DFT results

| Crystal | Symmetry | Case | Method | Remark | Result | experiment |
|---|---|---|---|---|---|---|
| Sr2CdO3 (strontium cadmium oxide) | I4/mmm | - | PBEsol | - | average electronic part of the relative permittivity 4.807; zero-frequency electronic refractive index (directional average) 2.192 | - |
| intermetallic Hf2CrIn | P4/mmm | uniaxial strain ε = +0.8% along [100] | r2SCAN | - | average DOS within approximately ±0.2 eV of the Fermi level 0.614 states/eV per atom; average electron speed at the Fermi level 3.361 10⁵ m/s; strain energy 0.584 meV per atom; stress along the uniaxial loading direction (positive for tension) 1.135 GPa | - |
| KGeO6I | P312 | -1.2% uniaxial strain along [1-100] | PBEsol0 | - | calculated Eg (direct) 5.867 eV; strain energy 1.083 meV per atom; stress along the uniaxial loading direction (positive for tension) -2.000 GPa | - |
| SiO2 | I-42d | +1% uniaxial strain along [110] | PET-MAD-S 1.6+D3(BJ) (machine-learned potential) | - | volume per atom 14.7 Å³/atom | unstrained SiO2 (P3221): volume = 12.56 Å³/atom (diffraction) |
| Ca4PbO5 (calcium lead oxide) | I4 | keeping the Sr4PbO5 lattice | SevenNet-l3i5 (machine-learned potential) | - | lowest optical phonon frequency at Γ (imaginary shown as negative) -40.06 cm⁻¹ | - |
| Cu2Sb-type MnAlGe | - | (110)-plane biaxial strain: -1% | rev-vdW-DF2 | - | net magnetic moment μ 0.58 Bohr magnetons per atom | MnAlGe (P4/nmm): net moment = 0.567 μB/atom (extrapolated to 0 K, by magnetisation measurements, on a single crystal) |
| Sr2SnI6 (strontium tin iodide) | C2/m | (001)-plane biaxial strain: +3% | r²SCAN50 | - | calculated band-gap energy 5.02 eV | - |
| Cr3N (chromium nitride) | P6322 | (0001)-plane biaxial strain: -3% | HSE06 | without LO-TO splitting | highest Γ-point phonon frequency 730 cm⁻¹ | - |
| stannite Cu2CdGeSe4 | I-42m | - | GW (G0W0 from r²SCAN) | - | calculated band-gap energy 0.31 eV | band gap = 1.29 eV (stannite, 300 K, indirect) |
| NbWSSe3 | P3m1 | - | HSE06+D3(BJ) | - | volume per atom 19.1 Å³/atom | - |
| intermetallic Zr4RuCu | Cmmm | - | MS0 | - | average DOS within approximately ±0.2 eV of the Fermi level 0.606 states/eV per atom | - |
| intermetallic YMgGa | P63mc | under an applied pressure of 4 GPa | r2SCAN | - | volume per atom 21.2 Å³/atom | YMgGa (P-62m) at ambient pressure: volume = 22.47 Å³/atom (293 K, diffraction) |
| intermetallic V2In | I4/mmm | -3% biaxial (001) strain at constant perpendicular cell length | r2SCAN | doubtful | strain energy 34.96 meV per atom | - |
| Ba2MgF6 (barium magnesium fluoride) | I4/mmm | (001)-plane biaxial strain: -0.75% | r2SCAN | - | lowest optical phonon frequency at Γ (imaginary shown as negative) 82.22 cm⁻¹; average electronic part of the relative permittivity 2.409; zero-frequency electronic refractive index (directional average) 1.552; birefringence Δn (ne − no) -0.009 | - |
| TiMoS4 | R3m | - | r²SCAN+D3(BJ) | - | density ρ 4.107 g/cm³; mean NN distance 2.412 Å; lattice parameter a 3.244 Å; unit-cell edge length c 36.20 Å; average nearest-neighbor distance at the 6-coordinate Ti site 2.408 Å | - |
| Rb2KTlBr4 (rubidium potassium thallium bromide) | P2/m | - | RS-DDH | - | calculated Eg (direct) 6.005 eV | - |
| intermetallic NaCaCdBi | F-43m | - | r2SCAN | doubtful: the gap is so narrow that the bands may be inverted | electron effective mass m* 0.15 mₑ | - |
| Na2Cu2HfTe4 | C2/m | - | HSE06 | - | ΔHf -0.78 eV per atom | - |
| NiSc2S4 (nickel scandium sulfide) | C2/m | - | optB86b-vdW | not the ground state; doubtful | electron effective mass m* 4.50 mₑ | - |
| Lu2Sn2O7 (lutetium tin oxide) | C2/m | - | r2SCAN | - | calculated Eg (direct) 3.272 eV | - |
| Zr4N (zirconium nitride) | Pm-3m | - | LAK | - | calculated band-gap energy 0.00 eV | - |
| Hf2PtSe3Te3 | Cm | -3% uniaxial strain along [010] | HSE06+D3(BJ) | - | calculated Eg (direct) 0.658 eV | - |
| φ-AgIn2 | I4/mcm | -2% biaxial strain in the (001) plane | LAK | - | average DOS within approximately ±0.2 eV of the Fermi level 0.358 states/eV per atom | - |
| Nb2W3C2N3 | P3m1 | - | r2SCAN | - | ΔHf -0.60 eV per atom | - |